Simulation summary

DFT (r2SCAN) run on Zr3TaSi2 (space group Fmm2, #42) finished: V/N = 18.4 Å³ per atom
r2SCAN+rVV10 run on antimony sulfobromide (space group Pnma, #62) finished: V/N = 26.8 Å³ per atom; vs lab value: volume = 26.18 Å³/atom (diffraction)
r2SCAN+rVV10 run on BeSnP2 (space group I-42d) finished: V/N = 19.7 Å³ per atom
DFT (r2SCAN) run on YIrAl (space group Pnma) finished: V/N = 19.1 Å³ per atom
DFT (r2SCAN) run on rock-salt VC (space group Fm-3m) finished: V/N = 8.9 Å³ per atom; vs lab value: volume = 9.14 Å³/atom (diffraction)
DFT (r2SCAN) run on Ba2LaFe3O9 (space group P-3m1, #164) finished: V/N = 12.1 Å³ per atom
DFT (r2SCAN) run on CaSi7N10 (space group Pc, #7) finished: V/N = 11.8 Å³ per atom
DFT (r2SCAN) run on Ta3O7F (space group Cmmm, #65) finished: V/N = 12.2 Å³ per atom